Simulation summary

Within PET-OMAD-S+D3(BJ) (machine-learned potential), AgSbS16F6 (C2/c, monoclinic) (at 1.5 GPa) (remark: without LO-TO splitting) is found to have a top optical phonon of 623 cm-1.

InAl3N2Sb2 (Cmm2, orthorhombic) was studied in PET-OMAD-S (machine-learned potential), where its shear modulus (Hill average) equals 33.29 GPa, its Young's modulus (Hill average) equals 86.94 GPa, its Poisson's ratio (Hill average) equals 0.306, its longitudinal speed of sound in a polycrystal equals 4.864 km/s, its transverse speed of sound in a polycrystal equals 2.573 km/s and its elastic Debye temperature equals 319.3 K.

AlBN2 (P-4m2, tetragonal) ((110) biaxial strain, ε = +3%) was studied in GLLB-SC, where its hole mass (harmonic mean over directions) equals 0.940 m_e.

Bi2CN2O2 (P-3m1, trigonal) was studied in HSE06, where its volume equals 15.6 Å³/atom.

HfCoGe (Pnma, orthorhombic) ((010)-plane biaxial strain: +4.5%, cell clamped out of plane) was studied in r2SCAN, where its density of states within about 0.4 eV of the Fermi level equals 0.668 states/eV per atom, its energy relative to the unstrained cell equals 66.00 meV/atom and its mean in-plane stress, positive in tension equals 14.29 GPa.

Within AM05, Ba4ZnO5 (I4, tetragonal) is found to have a theoretical band gap of 2.45 eV.

C8H4N2 (P2_1/c, monoclinic) was studied in LDA, where its theoretical smallest direct gap equals 3.323 eV.

PtAuIn3 (P2/m, monoclinic) was studied in WC, where its density of states within about 0.2 eV of the Fermi level equals 0.314 states/eV per atom.

TiNb3Ga4 (Pmm2, orthorhombic) was studied in PET-MAD-S 1.6 (machine-learned potential), where its volume equals 16.4 Å³/atom.

TaPt2Se3Te3 (Cm, monoclinic) (at 8 GPa) was studied in HISS, where its density of states within about 0.2 eV of the Fermi level equals 0.386 states/eV per atom.

ZrCu4Cd (F-43m) was studied in PBEsol, where its density of states within about 0.2 eV of the Fermi level equals 0.225 states/eV per atom, its shear modulus (Hill average) equals 70.11 GPa, its Young's modulus (Hill average) equals 181.5 GPa, its elastic constant C11 equals 221.5 GPa, its elastic constant C12 equals 110.2 GPa and its elastic constant C44 equals 81.80 GPa.

ZrGe2Si3N8 (Cc, monoclinic) was studied in HSE06, where its theoretical band gap equals 4.43 eV.

Within r2SCAN, Ga2GeO5 (Pnnm, orthorhombic) is found to have a longest distance from Ga to its first shell of neighbours of 2.131 Å.

Within EV93, CrPt4 (I4/m, tetragonal) (remark: not the ground state) is found to have a density of states within about 0.2 eV of the Fermi level of 1.431 states/eV per atom, a spin polarisation near the Fermi level of 37.24 % and a largest spin moment on one atom of 2.816 μB.

C4H12Cl2CuN20 (P4nc, tetragonal) was studied in r2SCAN+D3(BJ)-ATM, where its volume equals 10.0 Å³/atom. Measurements on it find a volume of 10.27 Å³/atom (294 K, diffraction).

Within PBEsol, Zn2SiO4 (zinc silicate) (I-42d, tetragonal) (-1% uniaxial strain parallel to [001]) is found to have a volume of 11.3 Å³/atom. Measurements on unstrained Zn2SiO4 (R-3) find a volume of 12.52 Å³/atom (diffraction).

Within PBEsol, TlYbS2 (P6_3/mmc, hexagonal) is found to have a lowest optical phonon at the zone centre (negative if imaginary) of 35.41 cm⁻¹, a mean electronic relative permittivity of 7.757, a long-wavelength refractive index (mean over directions) of 2.785 and a birefringence (extraordinary less ordinary index) of 0.153.

Mo3Rh4Ir (Cmm2, orthorhombic) was studied in r2SCAN, where its theoretical band gap equals 0.00 eV.

Within PBEsol, Ag2Cu7 (P-31m, trigonal) (same cell size and shape as Ni2Cu7) is found to have a density of states within about 0.2 eV of the Fermi level of 0.257 states/eV per atom, a shear modulus (Hill average) of 86.92 GPa, a Young's modulus (Hill average) of 237.0 GPa, an elastic constant C11 of 458.2 GPa, an elastic constant C12 of 246.7 GPa and an elastic constant C13 of 184.6 GPa.

MoCo3B2 (P6/mmm) (on the lattice of NbCo3B2) was studied in TASK, where its spin polarisation near the Fermi level equals 20.47 % and its largest spin moment on one atom equals 0.428 μB.

CoNi7B4 (Amm2) (+2% uniaxial strain along [001], other dimensions held) was studied in r2SCAN, where its density of states within about 0.4 eV of the Fermi level equals 0.643 states/eV per atom, its spin polarisation near the Fermi level equals -10.16 % and its largest spin moment on one atom equals 1.220 μB.

Within HSE06, SrCd2Cl6 (C2/m) is found to have a theoretical band gap of 4.67 eV.

Within PBEsol, α-tantalum hemicarbide (shear strain of +2.25% between the [1-100] and [0001] directions) (remark: doubtful: the k-mesh, or the interpolation on it, may be too coarse) is found to have a density of states within about 0.2 eV of the Fermi level of 0.248 states/eV per atom.

MnCo2Al4 (R-3m, rhombohedral) was studied in PBEsol, where its volume equals 13.1 Å³/atom.

Within optB86b-vdW, Fe3CoMnNi (P4mm, tetragonal) ((001)-plane biaxial strain: +1.6%, cell clamped out of plane) is found to have a net moment of 1.85 μB/atom.

Within PBEsol, Mo3Ir2Ni (P-6m2) is found to have an energy of formation of -0.08 eV/atom.

Within MACE-MPA-0 (machine-learned potential), Be2SnGeBi4 (I-4, tetragonal) is found to have an energy of formation of 0.23 eV/atom.

Bi2GeO5 (Cmc2_1, orthorhombic) (-2.4% uniaxial strain parallel to [010]) was studied in PBEsol, where its theoretical smallest direct gap equals 2.621 eV. Experimentally, Bi2GeO5 (orthorhombic, Cmc21) has an optical gap of 3.35 eV (powder, nanostructure, from absorption edge near 370 nm, nanosheet microflowers, UV-vis diffuse reflectance).

Mg5Hg3 (Cmmm, orthorhombic) was studied in HSE06 (remark: doubtful: it includes the strain energy of another functional's geometry), where its energy of formation equals -0.22 eV/atom. Measurements on Mg5Hg3 (P63/mcm) find a formation enthalpy of -217 kJ/mol (298 K, Knudsen effusion mass spectrometry).

AlGaTe2 (Cm, monoclinic) was studied in TM, where its theoretical smallest direct gap equals 1.367 eV.

Within r2SCAN+D3(BJ), H2InCl5 (P1, triclinic) is found to have an energy of formation of -0.93 eV/atom.

Within HSE06+D3(BJ), C3H9In (P42/n) (at 1.5 GPa) is found to have a lowest optical phonon at the zone centre (negative if imaginary) of -119.9 cm⁻¹.